Simulation summary

Task: estimate the r²SCAN result for Al$_4$Fe$_3$Mn in P4/mmm.
Answer: bulk modulus K 130 GPa

Task: estimate the HSE06 result for LiORb in Pnma.
Answer: calculated minimum direct energy gap 3.90 eV

Task: estimate the r2SCAN+DMFT at 600 K with a fixed double counting result for Ni$_5$Pt$_2$ in P4/mmm (double counting: fixed, bands: r2scan, kelvin: 600).
Answer: magnetic-ion contribution to the states at the poorer edge of the DMFT gap (0 if there is no gap or a wide band sets it) 0.00 %

Task: estimate the HSE06, with r2SCAN's spin-orbit correction result for In3AlP4 in I-42m (light: 638, lifetime: 1, gap: HSE06, bands: semilocal).
Answer: calculated band gap E$_g$ in the photovoltaic cell 1.98 eV
Experiment gives In3AlP4 (alloy, P63mc) a band gap of 2.05 eV (nanostructure, 300 K, cathodoluminescence).

Q: What does r2SCAN+rVV10 give for the (211) surface of InKSe$_2$ in I4/mcm?
A: The surface energy is 0.45 J m⁻².

Q: What does r²SCAN give for MnNiV$_2$ in Fm$\bar{3}$m?
A: The largest atom-resolved magnetic moment is 1.75 μ_B, the saturation magnetisation μ_0M_s is 0.60 T, the spin polarization ratio at the Fermi energy (absolute value) is 50 % and the min(E$_{non}$-FM) − E$_{FM}$ is -58 meV per magnetic atom.

Q: What does HSE06 give for Ca2Al2O5 in Ima2?
A: The calculated electronic band gap is 5.31 eV.

Task: estimate the AFQMC on cohesion (with the RPA's size correction) result for Be$_2$GeP$_4$Sn in I$\bar{4}$.
Answer: cohesive energy from auxiliary-field quantum Monte Carlo 3.899 eV/atom and fraction of the cohesive energy due to electron correlation 44 %

Q: What does r2SCAN+rVV10 give for the (001) surface of Sr3Al2O6 in I4/mmm?
A: The ionization energy is 3.70 eV.

Task: estimate the r²SCAN result for AsO$_2$Tl in Cc.
Answer: ΔH$_f$ -1.15 eV/atom

Q: What does r2SCAN+rVV10 give for lithium aluminum selenide in Pna2$_1$?
A: The average volume per atom is 23.0 Å³/atom.

Q: What does r²SCAN give for InMn$_2$Pd$_4$Sb in R$\bar{3}$m?
A: The bulk modulus K is 135 GPa.